With DFT (PBE), we obtain for Ba1 Mn1 Sb2 in I4/mmm, no. 139 (at 1.5 GPa) a lattice constant a of 4.414 Å, a lattice constant c of 24.14 Å, a density of 6.154 g/cm³, a mean distance to the nearest neighbour of 3.022 Å, a shortest distance from Ba to its first shell of neighbours of 3.537 Å and a longest distance from Ba to its first shell of neighbours of 3.946 Å. Measurements on Ba1 Mn1 Sb2 (I4/mmm) at ambient pressure find a = 4.53, c = 24.34 Å (diffraction).
With rVV10, we obtain for Sr2CuCl4I2 in I4/mmm a density of states within about 0.2 eV of the Fermi level of 0.479 states/eV per atom.
With DFT (LDA), we obtain for zinc germanium arsenide in P-4m2, no. 115 an elastic Debye temperature of 312.0 K. When ZnGeAs2 (I-42d) is measured, the Debye temperature is 263 K (from elastic constants).
With PET-OMAD-S (machine-learned potential), we obtain for zinc-blende GaSb in F-43m (-3% uniaxial strain along [111]) a volume of 28.0 Å³/atom.
With PET-OMat-S (machine-learned potential), we obtain for Al2 Ga1 Mn2 Si1 in P4mm, no. 99 a shear modulus (Hill average) of 60.45 GPa, a Young's modulus (Hill average) of 155.5 GPa, an elastic constant C11 of 183.2 GPa, an elastic constant C12 of 106.7 GPa, an elastic constant C13 of 63.32 GPa and an elastic constant C33 of 260.0 GPa.
With LDA (VWN), we obtain for ordered PbS0.25Se0.75 in Pmm2, no. 25 a calculated band gap of 0.22 eV.
With DFT (PBE), we obtain for Ta1 W2 in Fmmm, no. 69 a density of states within about 0.2 eV of the Fermi level of 0.464 states/eV per atom and a mean Fermi velocity of 7.505 10⁵ m/s.
With WC, we obtain for Nb1 Si4 Ta2 Zr1 in Pmmm, no. 47 (at 3 GPa) a density of states within about 0.2 eV of the Fermi level of 0.455 states/eV per atom.
Calculations on In1 Mg2 Sr1 in P4/mmm, no. 123 with PET-MAD-S 1.6 (machine-learned potential) (remark: doubtful: it relaxed to a cell whose proportions differ from the given one's by over 8%) yield a formation energy of -0.12 eV/atom.
Calculations on cristobalite-type boron arsenate in I-4, no. 82 with DFT (PBE) (remark: without LO-TO splitting) yield a highest zone-center phonon frequency of 925 cm-1.
Calculations on Ag1 Ga1 Y2 in P4/mmm, no. 123 with DFT (PBEsol) yield an elastic Debye temperature of 269.6 K.
With r²SCAN+D3(BJ), we obtain for Ca1 Cd2 Cl8 Mg1 in P2/m, no. 10 (shear strain of +3.38% between the [010] and [100] directions) (remark: doubtful) a hole mass (harmonic mean over directions) of 1.607 m_e.
With DFT (LDA), we obtain for Au3 In1 in Pm-3m, no. 221 a density of states within about 0.2 eV of the Fermi level of 0.310 states/eV per atom and a mean Fermi velocity of 11.66 10⁵ m/s.
With CHGNet 0.3.0 (machine-learned potential), we obtain for PdNiGeSi in P21/m (+4.5% biaxial strain in the (001) plane) an energy relative to the unstrained cell of 8.721 meV/atom and a mean in-plane stress, positive in tension of 1.873 GPa.
Calculations on Al1 Au1 Cu2 in Fm-3m, no. 225 with DFT (PBEsol) (remark: without LO-TO splitting) yield a highest zone-center phonon frequency of 240 cm-1.
With DFT (PBEsol), we obtain for 2H-SiC in P63mc (started as wurtzite) an energy relative to the R3m structure of 3.02 meV/atom.
With DFT (PBEsol), we obtain for Ba1 Ge1 O6 Sr1 Zr1 in F-43m, no. 216 a formation energy of -2.87 eV/atom.
With PET-MAD-S 1.6 (machine-learned potential), we obtain for ordered ZnS0.5Te0.5 in P3m1, no. 156 (at 1 GPa) a lowest optical phonon at the zone centre (negative if imaginary) of 56.34 cm⁻¹.
Calculations on Al1 N4 Sc2 Y1 in C2/m, no. 12 with DFT (PBEsol) yield a lowest optical phonon at the zone centre (negative if imaginary) of -68.21 cm⁻¹.
With DFT (PBE), we obtain for a 2D sheet of Ge1 Se8 Si1 Sn2 (ε_biax = +2.4% in plane) a mean distance to the nearest neighbour of 2.590 Å, a height between the outermost atoms of 3.071 Å, a shortest distance from Sn to its first shell of neighbours of 2.733 Å and a longest distance from Sn to its first shell of neighbours of 2.761 Å.
Calculations on Ba1 Hf2 O6 Pb1 in P4/mmm, no. 123 ((001) biaxial strain, ε = -2%) with DFT (LDA) yield a strain normal to the (001) plane of 1.063 %.
With MACE-MPA-0 (machine-learned potential), we obtain for Mo1 Ni1 in R-3m, no. 166 a lowest optical phonon at the zone centre (negative if imaginary) of 48.35 cm⁻¹.
Calculations on CdSiMoO6 in P312 (+2.4% uniaxial strain along [1-100]) with PET-OMat-S+D3(BJ) (machine-learned potential) yield an energy relative to the unstrained cell of 4.160 meV/atom and a uniaxial stress, positive in tension of 4.877 GPa.
Calculations on ZrSnS3Se in P3m1 (+1.5% uniaxial strain along [1-100]) with PET-OMat-S+D3(BJ) (machine-learned potential) yield an energy relative to the unstrained cell of 1.784 meV/atom and a uniaxial stress, positive in tension of 1.661 GPa.
With DFT (PBEsol), we obtain for PZT 50/50 in P4mm, no. 99 (remark: doubtful) a mean electron effective mass of 0.84 m_e.
With DFT (PBEsol), we obtain for Au2 Bi1 Cu2 Sb1 in I4mm, no. 107 a formation energy of -0.01 eV/atom.
Calculations on ordered Sn0.5Ge0.5O in Aem2, no. 39 with GLLB-SC yield a hole mass (harmonic mean over directions) of 1.145 m_e.
Calculations on Er1 Zn5 in P6/mmm, no. 191 ([0001] axis strained uniaxially by -1.5%) with DFT (PBE) (remark: doubtful: the cells may be in different spin or electronic states, so their differences needn't come from the stated change) yield a lattice constant a of 5.362 Å, a density of 7.899 g/cm³, a mean distance to the nearest neighbour of 2.681 Å, a shortest distance from Er to its first shell of neighbours of 3.096 Å, a longest distance from Er to its first shell of neighbours of 3.397 Å and a mean transverse strain of 0.337 %. Measurements on unstrained Er1 Zn5 (P6/mmm) find a = 5.388, c = 4.185 Å (diffraction).
With PET-OMat-S (machine-learned potential), we obtain for Nb1 Ru4 Ta1 Ti2 in P4/mmm, no. 123 ((001) biaxial strain, ε = +2%) a volume of 15.6 Å³/atom.
Calculations on tausonite (strontium titanate) with rigid-ion Morse (force field) yield a bulk modulus of 169 GPa. As measured, it has a bulk modulus of 174.1 GPa (perovskite, cubic, 298 K, adiabatic, from single-crystal elastic constants, ultrasonic pulse).
Calculations on a 2D sheet of molybdenum diselenide (ε_biax = -1% in plane) with DFT (PBEsol) yield a lowest optical phonon at the zone centre (negative if imaginary) of 169.1 cm⁻¹.
Calculations on 1T-hafnium diselenide (shear strain of +2.25% between the [11-20] and [0001] directions) with PBE+D3(BJ) yield an energy relative to the unstrained cell of 0.548 meV/atom and a shear stress of 0.321 GPa.